## MoN [P6_3/mmc, #194]
DFT-LDA results
density of electronic states g(E) within roughly 0.4 eV on either side of the Fermi level: 0.420 states/eV per atom

## GeSi5C6 [P3m1, #156], P substitutional on C (site 6 of 6), 1 out of 24
DFT-LDA results
theoretical widest band gap in the vicinity of the Fermi level: 1.228 eV
theoretical E_LUMO − E_HOMO: 0.000 eV

## ordered In1.5Ga0.5NAs [P-4m2, #115], Sn substitutional on As (site 2 of 3), x_Sn = 25%
PBE+D3 results
remark: doubtful
density of electronic states g(E) within roughly 0.4 eV on either side of the Fermi level: 0.231 states/eV per atom

## (010)-oriented Mg2Bi surface [Amm2, #38], film thickness 3.5 Å
DFT (PBEsol) results
density of electronic states g(E) within roughly 0.2 eV on either side of the Fermi level: 0.275 states/eV per atom

## (0001)-oriented hcp Ag surface [P6_3/mmc, #194], film thickness 4.8 Å
DFT (PBE) results
avg. NN distance r_NN: 2.939 Å
slab thickness between the outermost nuclei: 2.414 Å
shortest interatomic distance d_min: 2.939 Å

## wurtzite InAs [P63mc], (10-10) surface, 14.9 Å film
DFT (PBEsol) results
ionisation energy: 4.85 eV
observed: InAs (F-43m): ionisation energy 5.31 eV (photothreshold)

## ordered TiW0.5Mo0.5S4 [Pmm2, #25]
PBE+D3(BJ) results
remark: doubtful: the average over energy may be far from the value at the Fermi level itself, and can even change the other way
density of electronic states g(E) within roughly 0.4 eV on either side of the Fermi level: 0.528 states/eV per atom

## Al2CS [P3m1], (11-20) surface, 6.9 Å film
HSE06@PBE results
theoretical bandgap energy: 2.41 eV

## (11-20)-oriented CuSi2P3 surface [P3m1, #156], film thickness 5.6 Å
PBE+D4 results
density of electronic states g(E) within roughly 0.2 eV on either side of the Fermi level: 0.458 states/eV per atom

## Fe6CoPtPd2Ni2 [Cm]
BLYP results
theoretical bandgap energy: 0.00 eV

## BiSbS2I2 [Pmn21], sheet, 2 layers
r2SCAN+D3(BJ) results
remark: doubtful
harmonic average of the effective mass of holes over crystal directions: 0.782 m_e

## chalcopyrite CuAlS2 [I-42d], Ga substituting for Al, 1 in 8
DFT-LDA results
ΔE_sub: 0.96 eV

## (010)-oriented ordered Ga0.4Al0.6 surface [C2/m, #12], film thickness 10.3 Å
DFT (PBE) results
remark: doubtful
density of electronic states g(E) within roughly 0.2 eV on either side of the Fermi level: 0.491 states/eV per atom

## ordered InTe0.5Se0.5 [R3m, #160], nanosheet, 2 layers thick
PBE+D3(BJ) results
cleavage energy: 0.32 J m-2

## ordered BeCd0.5Zn0.5TeSe [Cm, #8]
PBE+D3(BJ) results
mixing energy relative to Be2CdZnTe4 and Be2CdZnSe4 in the Cm structure: 24.03 meV/atom

## Cs2PbSnI3Cl3 [Pmmm, #47]
DFT (PBEsol) results
harmonic average of the effective mass of holes over crystal directions: 0.124 m_e

## low cristobalite (SiO2)
non-SCC DFTB (tight binding) results
V/N: 13.5 Å³ per atom
observed: volume 14.40 Å³/atom (338 K, diffraction)

## Ga2O3, (100) film, about 12 Å thick
DFT (PBEsol) results
lattice parameter a: 3.050 Å
length of lattice vector b: 5.814 Å
avg. NN distance r_NN: 1.869 Å
thickness t measured between outermost atomic centres: 10.08 Å

## (010)-oriented NiSi surface [Pmmn, #59], film thickness 9.8 Å
LDA (VWN) results
electronic density of states at the Fermi level N(E_F): 0.361 states/eV per atom

## ZrSi5N8 [I-4, #82], vanadium substitutional on Si (site 1 of 2), 1 out of 10
HSE06 hybrid DFT results
theoretical E_LUMO − E_HOMO: 2.234 eV
maximum site-projected spin moment: 0.958 μ_B

## (11-20)-oriented ordered Si0.5Ge0.25Sn0.25 surface [P3m1, #156], H-capped slab of thickness 6.2 Å
PW91 results
electron affinity χ: 3.25 eV

## BeZnO2 [I-42d, #122], Cu substitutional on Be, 1 out of 8
DFT (PBE) results
lattice parameter a: 4.315 Å
length of lattice vector c: 8.258 Å
⟨d_NN⟩ (dopant site, 4-fold coordination): 1.956 Å
relative change in mean atomic volume: 3.656 %

## SrCdSnH2 [P3m1], (11-20) surface, 11.9 Å film
HSE06 hybrid DFT results
electron affinity χ: 3.77 eV

## Ni11Ge2Te4 [P4mm, #99], S substitutional on Te (site 4 of 4), x_S = 25%
PBE+D3(BJ) results
density of electronic states g(E) within roughly 0.4 eV on either side of the Fermi level: 0.650 states/eV per atom

## rock-salt TiN [Fm-3m]
RPBE results
theoretical bandgap energy: 0.00 eV
observed: band gap 0 eV (rock-salt (B1), a metal, no gap)

## (100)-oriented orthorhombic PdSi surface, film thickness 5.6 Å
PET-OMat-S (machine-learned potential) results
E_surf: 1.34 J m-2

## ordered Hf0.25Zr0.75O2 [P1, #1]
DFT (PBEsol) results
conduction-band effective mass: 2.35 m_e

## MgHfO3 [R3c, #161]
SevenNet-l3i5 (machine-learned potential) results
formation enthalpy: -3.19 eV atom⁻¹

## Si3CGe2 [Cm, #8], neutral Ge self-interstitial, 36-atom cell, μ_i = μ_i(pure element)
DFT (PBE) results
ΔE_f: 2.40 eV

## (010)-oriented marcasite-type NaO2 surface, film thickness 8.3 Å
DFT (PBEsol) results
work function φ: 4.81 eV

## Zr3CN [R-3], Hf substituting for Zr, 1 in 18
DFT (PBE) results
remark: doubtful: it includes the strain energy of another functional's geometry
ΔE_sub: -0.03 eV

## Ca3MgTe8 [R-3]
DFT (PBEsol) results
V/N: 32.9 Å³ per atom